Simulation summary

r2SCAN meta-GGA predicts that ordered In₀.₅Al₀.₅ (P2₁/m) has a calculated band gap of 0.00 eV.
HSE06 hybrid DFT predicts that Sm₃Ti₃O₈Se₂ (P2₁/m) (remark: 4f levels left out) has a calculated band gap of 1.64 eV.
r²SCAN+rVV10 gives Fr₂PbPoSe (P2₁/m) a calculated band gap of 1.15 eV.
HSE06 hybrid DFT gives Cd₂SnSiAs₄ (I4̄2m) a calculated band gap of 0.15 eV.
HSE06 hybrid DFT predicts that MgSc₂Se₄ (I4̄2d) has a calculated band gap of 1.91 eV. Measurements on MgSc2Se4 (Fd-3m) find a band gap of 2.3 eV (powder, optical absorption).
r²SCAN+rVV10 gives LaAuTe₂ (Pm) a calculated band gap of 0.31 eV.
r2SCAN meta-GGA gives Nb2MoRu5B2 (P4/mbm) a calculated band gap of 0.00 eV.
HSE06 hybrid DFT predicts that RbCu₂SnCl₈ (P1̄) has a calculated band gap of 1.01 eV.
r²SCAN+rVV10 gives C₅H₁₀Cl₄N₃O₂P₃ (P1̄) a calculated band gap of 4.69 eV.
HSE06 hybrid DFT predicts that Zr₄SnC₃ (P6₃/mmc) has a calculated band gap of 0.00 eV.
r2SCAN meta-GGA predicts that LaCo2Ge2 (P4/nmm) has a calculated band gap of 0.00 eV.
HSE06 hybrid DFT gives GaAsO₃ (R3m) a calculated band gap of 4.42 eV.